Within PBEsol, Hg3Bi2 (Pn-3m) is found to have an atomic volume of 33 Å^3/atom.

Within r2SCAN, FeB-type TiSi (+3% strain applied along the [010] axis) is found to have an atomic volume of 15 Å^3/atom.

Within LDA, orthorhombic VTi3Si8 (Amm2, orthorhombic) (under biaxial strain of -2.4% in the (001) plane) is found to have an atomic volume of 13 Å^3/atom.

orthorhombic WTa (Cmmm, orthorhombic) (under biaxial strain of +2.4% in the (001) plane) was studied in PBEsol, where its atomic volume equals 17 Å^3/atom.

Within GFN1-xTB (tight binding), In5AlN6 (Cm) is found to have an atomic volume of 16 Å^3/atom.

tetragonal CuAl2 (I4/mcm, tetragonal) (at 9 GPa) was studied in PET-MAD-S 1.6 (machine-learned potential), where its atomic volume equals 13 Å^3/atom. Measurements on CuAl2 (I4/mcm) at ambient pressure find a volume of 14.96 Å³/atom (diffraction).

Mn2FeNi (P4/mmm) was studied in PBEsol (remark: doubtful), where its atomic volume equals 10 Å^3/atom.

Within PBE, trigonal AlInNSb (P3m1, trigonal) (-2% strain applied along the [0001] axis) is found to have an atomic volume of 22 Å^3/atom.

hexagonal MoP was studied in LDA, where its atomic volume equals 14 Å^3/atom. In experiments on it, the volume is 14.35 Å³/atom (diffraction).

monoclinic Zr4GeSb7 (Pm, monoclinic) was studied in PET-MAD-S 1.6 (machine-learned potential), where its atomic volume equals 24 Å^3/atom.

delafossite CuScO2 (R-3m, rhombohedral) (at 1.5 GPa) was studied in MACE-MPA-0+D3(BJ) (machine-learned potential), where its atomic volume equals 13 Å^3/atom. As measured, CuScO2 (R-3m) at ambient pressure has a volume of 12.75 Å³/atom (diffraction).

Within PBE+U, Li2Ni2Ge2O7 (Ama2) is found to have an atomic volume of 13 Å^3/atom.

Within PBE, orthorhombic NiPtCoFe (Pmmm, orthorhombic) (under biaxial strain of +1.5% in the (001) plane) is found to have an atomic volume of 13 Å^3/atom.

trigonal ordered MoSe0.5Te1.5 (P3m1, trigonal) was studied in LDA, where its atomic volume equals 23 Å^3/atom.

orthorhombic ordered Hf0.5Zr0.5MoN2 (Pmm2, orthorhombic) was studied in MACE-MPA-0 (machine-learned potential) (remark: doubtful: it relaxed to a cell whose proportions differ from the given one's by over 8%), where its atomic volume equals 11 Å^3/atom.

orthorhombic ordered Sc0.8In0.2N (Immm, orthorhombic) was studied in r2SCAN, where its atomic volume equals 12 Å^3/atom.